Calculated properties

At the PET-OMat-S (machine-learned potential) level, tetragonal Co2Mn2N (space group P4/mmm) ((110) in-plane biaxial strain of -2%) shows a volume of 10 Å³/atom. At the GGA-PBE level, Sc2AlN3 (space group P-3m1) shows a volume of 11 Å³/atom. According to CHGNet 0.3.0 (machine-learned potential), rhombohedral Cu3InO2 (space group R-3m) has a volume of 15 Å³/atom. According to MACE-MPA-0 (machine-learned potential), orthorhombic CoFeMnNi (space group Pmmm) has a volume of 12 Å³/atom. In experiments on InN (P63mc), the volume is 15.39 Å³/atom (diffraction). According to SevenNet-l3i5 (machine-learned potential), rock-salt InN (space group Fm-3m) has a volume of 13 Å³/atom. In experiments on MnO4V2 (Fd-3m), the volume is 11.04 Å³/atom (diffraction). According to SevenNet-l3i5 (machine-learned potential), vuorelainenite (MnO4V2) (remark: not the ground state) has a volume of 12 Å³/atom. According to PBE+D3(BJ), ReWS4 (space group P-6m2) has a volume of 17 Å³/atom. In the lab, Si (Fd-3m) shows a volume of 20.02 Å³/atom (diffraction). At the PET-MAD-S 1.6 (machine-learned potential) level, 4H-Si (space group P63/mmc) shows a volume of 20 Å³/atom. According to PET-MAD-S 1.6 (machine-learned potential), rhombohedral Cd4HgMg2Se7 (space group R3m) has a volume of 28 Å³/atom. According to PBE+U, tetragonal O6Rh2V (space group P42/mnm) has a volume of 11 Å³/atom. According to PBEsol+D3(BJ), tetragonal KLiN2Sn (space group P-4m2) ((100) in-plane biaxial strain of +1%) has a volume of 17 Å³/atom. According to optB88-vdW, trigonal Bi4P2SeTe5 (space group P3m1) ((10-10) in-plane biaxial strain of -1%) has a volume of 31 Å³/atom. According to GFN1-xTB (tight binding), trigonal C8Si7Ta (space group P3m1) has a volume of 12 Å³/atom. According to PET-MAD-S 1.6+D3(BJ) (machine-learned potential), orthorhombic CdF2H2Zn (space group Cmmm) has a volume of 11 Å³/atom. Experimentally, MoN (P63mc) has a volume of 10.01 Å³/atom (diffraction). According to GGA-PBEsol, NiAs-type MoN (space group P63/mmc) has a volume of 10 Å³/atom. At the PET-OMat-S+D3(BJ) (machine-learned potential) level, SiGe (space group P3m1) (+1% uniaxial strain along [1-100]) shows a volume of 21 Å³/atom. At the PET-OMat-S (machine-learned potential) level, rhombohedral AuBr2Na (space group R-3m) (at a pressure of 2 GPa) shows a volume of 25 Å³/atom. According to MACE-MPA-0 (machine-learned potential), orthorhombic As2GaIn2Sb (space group Imm2) ((001) in-plane biaxial strain of +0.75%) has a volume of 30 Å³/atom. Measurements on BaO3Ti (Pm-3m) find a volume of 13.14 Å³/atom (298 K, diffraction). According to GGA-PBE, cubic BaO3Ti has a volume of 13 Å³/atom. At the PET-MAD-S 1.6 (machine-learned potential) level, monoclinic Ge2SiSn3 (space group Cm) (uniaxial strain ∥ [100]: -3.6%) shows a volume of 28 Å³/atom. When AlN (P63mc) is measured, the volume is 10.43 Å³/atom (diffraction). At the GGA-PBE level, layered hexagonal AlN shows a volume of 10 Å³/atom. At the GGA-PBE level, trigonal ordered W0.5Mo0.5N (space group P-3m1) (uniaxial strain ∥ [0001]: -1.5%) shows a volume of 10 Å³/atom. According to GGA-PBE, tetragonal FeGa2Te4 (space group P-42m) (at a pressure of 3 GPa) has a volume of 29 Å³/atom. According to SevenNet-0 (machine-learned potential), rhombohedral C3Pb2Si3Sn2 (space group R3m) has a volume of 19 Å³/atom.